In3AsP2 in #9 was studied in r2SCAN+rVV10, where its calculated direct gap Eg^dir equals 0.74 eV. Within r2SCAN+rVV10, Tb(OH)2Cl in P21/m (remark: 4f levels left out) is found to have a calculated direct gap Eg^dir of 5.41 eV. Within DFT (r2SCAN), Ba5Nb2O10 in #36 is found to have a calculated direct gap Eg^dir of 3.24 eV. Zr3SnO8 in #215 was studied in DFT (r2SCAN), where its calculated direct gap Eg^dir equals 4.68 eV and its calculated energy gap including spin-orbit interaction equals 4.63 eV. CdIn4As4S in #160 was studied in r2SCAN+rVV10, where its calculated direct gap Eg^dir equals 0.16 eV. Within DFT (r2SCAN), ThNF (thorium nitride fluoride) in #166 is found to have a calculated direct gap Eg^dir of 2.58 eV and a calculated energy gap including spin-orbit interaction of 2.56 eV. In experiments on it, the band gap is 3.0 eV (approximate experimental value). Ag3Sc(PO4)2 in C2/m was studied in DFT (r2SCAN), where its calculated direct gap Eg^dir equals 2.25 eV. Within DFT (r2SCAN), Ca3Si2P4 in P21/c is found to have a calculated direct gap Eg^dir of 1.14 eV. Within DFT (r2SCAN), LaTa3O9 in #11 is found to have a calculated direct gap Eg^dir of 3.76 eV and a calculated energy gap including spin-orbit interaction of 3.63 eV. Measurements on LaTa3O9 (perovskite) find a band gap of 3.87 eV. Cs2CdV2O6Cl2 in #8 was studied in DFT (r2SCAN), where its calculated direct gap Eg^dir equals 3.36 eV. Sb2O2(SO4) in #18 was studied in r2SCAN+rVV10, where its calculated direct gap Eg^dir equals 4.56 eV and its calculated energy gap including spin-orbit interaction equals 4.34 eV. Within DFT (r2SCAN), CdBeS2 in #122 is found to have a calculated direct gap Eg^dir of 2.97 eV. VOF (vanadium(III) oxyfluoride) in #31 was studied in r2SCAN+U, where its calculated direct gap Eg^dir equals 0.62 eV. Within DFT (r2SCAN), pyrochlore scandium disilicate is found to have a calculated direct gap Eg^dir of 4.37 eV. Within DFT (r2SCAN), MgZrN2 in Pnma is found to have a calculated direct gap Eg^dir of 1.84 eV. LuCuO2 in #194 was studied in DFT (r2SCAN), where its calculated direct gap Eg^dir equals 2.90 eV. Ca3SeO6 in R-3 was studied in DFT (r2SCAN), where its calculated direct gap Eg^dir equals 3.25 eV. Within r2SCAN+U, CrSnO4 in #12 is found to have a calculated direct gap Eg^dir of 0.34 eV and a calculated energy gap including spin-orbit interaction of 0.33 eV. Within r2SCAN+U, Ba2NbVO6 in #139 is found to have a calculated direct gap Eg^dir of 0.61 eV. HfSn2F8 in #12 was studied in r2SCAN+rVV10, where its calculated direct gap Eg^dir equals 4.64 eV and its calculated energy gap including spin-orbit interaction equals 4.31 eV. Within DFT (r2SCAN), hexagonal diamond silicon in #194 is found to have a calculated direct gap Eg^dir of 1.36 eV. Measurements on Si (crystalline silicon, Fd-3m) find a smallest direct gap of 3.35 eV (E0' transition). Within r2SCAN+rVV10, CsGaS2-mC16 is found to have a calculated direct gap Eg^dir of 3.81 eV.